Calculated properties

1. orthorhombic Ru1 V1 (Imma, no. 74): PET-OMat-S (machine-learned potential) volume 13.6 Å³/atom [expt.: Ru1 V1 (Pm-3m): volume 13.50 Å³/atom (diffraction)]
2. ScMnPt2 (P4/mmm), -3.6% biaxial strain in the (001) plane: GGA-PBEsol volume 14.8 Å³/atom
3. trigonal Co1 Cs2 F6 Li1 (P3̄m1, no. 164): SevenNet-l3i5 (machine-learned potential) volume 17.7 Å³/atom
4. MnFe3PtNi3 (Imm2), +1% biaxial strain in the (001) plane: PET-OMat-S (machine-learned potential) volume 12.1 Å³/atom
5. tetragonal Co1 Mn1 Ti6 (I4/mmm, no. 139): SevenNet-0 (machine-learned potential) volume 15.6 Å³/atom
6. monoclinic tin tetrafluoride (C2/c, no. 15): rVV10 volume 11.7 Å³/atom [expt.: SnF4 (I4/mmm): volume 13.01 Å³/atom (diffraction)]
7. cubic Ru3 V1 (Pm3̄m, no. 221): r²SCAN+SOC volume 13.5 Å³/atom
8. Si5Ge4Sn (Imm2), at 2 GPa: GFN1-xTB (tight binding) volume 23.2 Å³/atom
9. monoclinic Hf1 Nb1 S4 (P2/m, no. 10): HSE06+D3(BJ) volume 19.3 Å³/atom
10. tetragonal Ga1 Ir3 La2 Si4 (P4̄m2, no. 115), under 1.5 GPa: PET-OMat-S (machine-learned potential) volume 18.0 Å³/atom
11. orthorhombic Sb3 Sc4 Se1 (Cmmm, no. 65), (001) plane strained biaxially by -0.5%: r²SCAN volume 24.1 Å³/atom
12. rhombohedral B2 Ga1 O6 Y1 (R3̄, no. 148): HSE volume 10.1 Å³/atom
13. Hf3Sn2O10 (R-3m): PET-OMat-S (machine-learned potential) volume 11.1 Å³/atom
14. cubic K2 O6 Ta1 Zr1 (Fm3̄m, no. 225), (001) plane strained biaxially by +0.75%: HSE volume 13.8 Å³/atom
15. monoclinic Ag1 Cu1 Fe2 Li6 (Cm, no. 8): PET-OMat-S (machine-learned potential) volume 14.6 Å³/atom
16. monoclinic O7 Pb1 Ti3 (P2₁/m, no. 11), -3% [100] uniaxial strain: GGA-PBEsol volume 11.9 Å³/atom